Formula	Symmetry	Case	Theory	Remark	Result	observed
rhombohedral HfNbMo3	R3m, #160	constrained to the TaNbMo3 lattice	LAK	-	calculated energy band gap 0.0 eV	-
RbScTe2	P63/mmc	-	PET-MAD-S 1.6 (machine-learned potential)	-	bulk modulus B0 32 GPa	-
YCu4Al	F-43m	on the lattice of ScCu4Al	MS2	-	D(E) averaged from about 0.2 eV below to about 0.2 eV above EF 0.139 states/eV per atom	-
tetragonal Al4NP2As	P-4m2, #115	-	PET-OMat-S (machine-learned potential)	without LO-TO splitting	highest-frequency Γ mode without LO–TO splitting 498 cm⁻¹	-
tetragonal LaMn2Si2	I4/mmm, #139	-	HISS	-	calculated energy band gap 0.0 eV	-
MgNiP	P4/nmm	-	LAK	-	D(E) averaged from about 0.2 eV below to about 0.2 eV above EF 0.506 states/eV per atom	-
tetragonal Lu2S	P4/nmm, #129	-	PBEsol	-	D(E) averaged from about 0.2 eV below to about 0.2 eV above EF 0.621 states/eV per atom; Voigt–Reuss–Hill shear modulus 47.13 GPa; polycrystalline Young's modulus (Hill) 117.3 GPa; C11 136.3 GPa; C12 74.23 GPa; C13 48.59 GPa	-
triclinic MgIn2Se2S2	P1, #1	-	LDA	doubtful: it includes the strain energy of another functional's geometry	formation energy -0.8 eV atom⁻¹	-
rhombohedral CuAuSn	R-3m, #166	-	r2SCAN	-	ρ 10.98 g/cm³; average distance from each atom to its closest neighbor 2.603 Å; cell length a 4.416 Å; lattice parameter c 20.36 Å; ⟨d⟩ from the Au site to its 10 NNs 2.870 Å	-
tetragonal La2RhZnC	P4/mmm, #123	-	HSE06	-	C33 301.2 GPa; C44 30.97 GPa; ν (Hill average) 0.303; longitudinal sound speed in the polycrystalline material 4.595 km/s; polycrystalline transverse sound velocity 2.443 km/s; Debye temperature ΘD from the average sound velocity 289.3 K	-
Cs2TiCl6	Fm-3m	-	PBEsol	-	lowest Γ-point phonon frequency excluding acoustic modes (imaginary reported as negative) 49.26 cm⁻¹	-
trigonal palladium diselenide	P-3m1, #164	constrained to the PdTe2 lattice	rVV10	-	calculated energy band gap 0.0 eV	unstrained PdSe2 (layered pentagonal, Pbca): band gap = 0.5 eV (optical transmission and reflection)
orthorhombic AgCu2AsS4	Pmn21, #31	-	r2SCAN	-	calculated energy band gap 0.5 eV	-
cubic Nb6SnBi	Pm-3, #200	-	r2SCAN	-	formation energy -0.1 eV atom⁻¹	-
hexagonal HfZr2RuN4	P-6m2, #187	constrained to the HfZr2TiN4 lattice	HSE06	-	calculated energy band gap 0.0 eV	-
trigonal CdZn2Te3	P3m1, #156	under an applied pressure of 1.5 GPa	PET-OMat-S (machine-learned potential)	-	cell volume per atom 31 Å³/atom	-